Simulation summary

When I substituting for S (site 3 of 4) in In4SiS4 (Cc) (1 in 16) is calculated with hybrid DFT (HSE06), the calculated largest energy gap near the Fermi level is 0.651 eV and the calculated gap between the highest occupied and lowest unoccupied levels is 0.000 eV.

We ran DFT (PBEsol) on the trigonal CoAg2Cu3 (10-10) surface (No. 164) (9.2 Å thick) and found that its average distance from each atom to its closest neighbor is 2.491 Å, its film thickness (nucleus to nucleus) is 8.789 Å and its smallest interatomic separation is 2.321 Å.

When monoclinic Fe4NiIn2 (No. 12) is calculated with PBEsol+DMFT, the calculated band gap is 0.00 eV.

We ran DFT (r2SCAN) on the orthorhombic Pt6Cu5Sb (001) surface (No. 71) (5.9 Å thick) and found that its average distance from each atom to its closest neighbor is 2.631 Å, its film thickness (nucleus to nucleus) is 4.250 Å and its smallest interatomic separation is 2.592 Å.

When the neutral As vacancy (VAs) in tetragonal LaCu4AsP2 (No. 129) (32-atom host supercell) is calculated with r2SCAN+SOC, the density of states N(E) averaged over approximately E_F ± 0.4 eV is 0.203 states/eV per atom.

When Hf4AlC3 (P63/mmc) is calculated with DFT (LDA) (remark: doubtful: it includes the strain energy of another functional's geometry), the enthalpy of formation is -0.90 eV per atom.

We ran DFT (PBEsol) on V substituting for Sn in Ag2ZnSnS4 (I-42m) (1 in 4) and found that its total magnetization of the cell is 0.963 Bohr magnetons and its largest single-site spin moment (m_max) is 0.905 Bohr magnetons.

We ran DFT (r2SCAN) on a neutral C vacancy (site 2 of 4) in W3MoC2 (P2/m) (36-atom cell) and found that its density of states N(E) averaged over approximately E_F ± 0.4 eV is 0.479 states/eV per atom.

We ran N12 on neutral interstitial Ca (Ca_i) in rhombohedral CaIn2TiO6 (No. 146) (40-atom host supercell) and found that its total magnetization of the cell is 1.928 Bohr magnetons and its largest single-site spin moment (m_max) is 0.739 Bohr magnetons.

We ran DFT (r2SCAN) on a neutral H interstitial (H_i) in orthorhombic HfSnGe2O8 (No. 44) (36-atom supercell, elemental reference states) and found that its E_form is 1.41 eV.

We ran MACE-MPA-0 (machine-learned potential) on cubic NaSr4Ta3O12 (No. 229) and found that its volume per atom is 13.9 Å3/atom.

When the neutral Ga vacancy (VGa) in monoclinic SrAg8Ga4 (No. 12) (26-atom host supercell) is calculated with DFT (PBEsol), the density of states N(E) averaged over approximately E_F ± 0.4 eV is 0.338 states/eV per atom.

When Ti2PdSi2 (P4/mbm) is calculated with MS-B86bl, the density of states N(E) averaged over approximately E_F ± 0.2 eV is 0.491 states/eV per atom.

We ran DFT (LDA) on a sheet of SiSbTe3 (R-3) (4 layers) and found that its electron affinity (EA) is 4.40 eV.

We ran rVV10 on Al2B5N5As2 (R3m) and found that its density of states N(E) averaged over approximately E_F ± 0.4 eV is 0.091 states/eV per atom.

When MgBeSi2As3P (P1) is calculated with DFT (PBEsol), the ΔH_mix relative to MgBeSi2As4 (I-4) and MgBeSi2P4 (I-4) is 2.318 meV/atom, the directional harmonic mean hole mass ⟨1/m_h*⟩⁻¹ is 0.280 mₑ, the G_Hill is 40.02 GPa, the Young's modulus E in the Hill approximation is 101.9 GPa, the largest normal-mode wavenumber at the simulation cell's Brillouin-zone center is 504.1 cm⁻¹ and the isotropic Poisson ratio (VRH) is 0.273.

When a neutral N vacancy in CaTaNO2 (I4/mcm) (40-atom cell) is calculated with DFT (r2SCAN), the calculated largest energy gap near the Fermi level is 1.539 eV and the calculated gap between the highest occupied and lowest unoccupied levels is 0.000 eV. Measurements on undoped CaTaNO2 (perovskite, Pnma) find an optical gap of 2.4 eV (powder, 298 K, diffuse reflectance onset).

We ran DFT (LDA) on the tetragonal CaIr2SiGe (100) surface (No. 107) (4.1 Å thick) and found that its density of states N(E) averaged over approximately E_F ± 0.2 eV is 0.658 states/eV per atom.

When Na4InBr5 (I4/m) is calculated with SevenNet-l3i5 (machine-learned potential) (remark: without LO-TO splitting), the highest optical phonon frequency at Γ is 160 cm⁻¹.

We ran vdW-DF-cx on Sb on the Ge site (SbGe) (site 2 of 3) in orthorhombic Nb2W2Ge3Si5 (No. 25) (site fraction 1/6) and found that its density of states N(E) averaged over approximately E_F ± 0.4 eV is 0.276 states/eV per atom.

We ran DFT (PBEsol) on the (110) surface of Ta4WCr (P4/mmm) (4.5 Å film) (remark: doubtful) and found that its density of states N(E) averaged over approximately E_F ± 0.2 eV is 1.318 states/eV per atom.

We ran DFT (r2SCAN) on neutral interstitial C (C_i) in rhombohedral Y8CP3Se3 (No. 166) (30-atom host supercell) and found that its density of states N(E) averaged over approximately E_F ± 0.4 eV is 0.396 states/eV per atom.

When the orthorhombic Si2CGe (110) surface (No. 42) (4.9 Å thick) is calculated with DFT (PBEsol), the electron affinity (EA) is 4.61 eV.

We ran DFT (PBEsol) on the orthorhombic V3Mo (110) surface (No. 63) (14.6 Å thick) and found that its density of states N(E) averaged over approximately E_F ± 0.2 eV is 1.292 states/eV per atom.

When triclinic Cd3Hg2STe4 (No. 1) is calculated with SevenNet-l3i5+D3(BJ) (machine-learned potential) (remark: without LO-TO splitting), the highest optical phonon frequency at Γ is 242 cm⁻¹.

When Rh3Mg2Ga (P4/mmm) is calculated with DFT (PBEsol), the density of states N(E) averaged over approximately E_F ± 0.4 eV is 0.462 states/eV per atom.

When the hexagonal SrPdTe (11-20) surface (No. 187) (6.9 Å thick) is calculated with hybrid DFT (HSE06), the electron affinity (EA) is 3.15 eV.

When the (100) surface of Cd5SeTe4 (I-4m2) (6.8 Å film) is calculated with DFT (PBEsol), the calculated direct band gap is 1.291 eV. Experimentally, bulk Cd5SeTe4 (alloy, F-43m) has a band gap of 1.43 eV (photoluminescence).

We ran EAM (force field) on monoclinic Mg4FePt5Pd4 (No. 12) (closely spaced dopants) (remark: doubtful: it relaxed to a cell whose proportions differ from the given one's by over 8%) and found that its pair interaction energy (negative = attractive) is 0.068 eV.

When the monoclinic lanthanum scandium oxide (001) surface (No. 11) (6.4 Å thick) is calculated with hybrid DFT (HSE06), the average distance from each atom to its closest neighbor is 2.086 Å, the film thickness (nucleus to nucleus) is 4.562 Å and the smallest interatomic separation is 2.003 Å.

When Ge substituting for As in In7As2Sb5 (C2/m) (1 in 6) is calculated with DFT (r2SCAN) (remark: doubtful), the ΔE_sub is 0.87 eV.

When the tetragonal Mg2CdN2 (110) surface (No. 139) (4.4 Å thick) is calculated with HSE03 (remark: doubtful: this k-mesh is coarse for a metal), the electron affinity (EA) is 3.34 eV.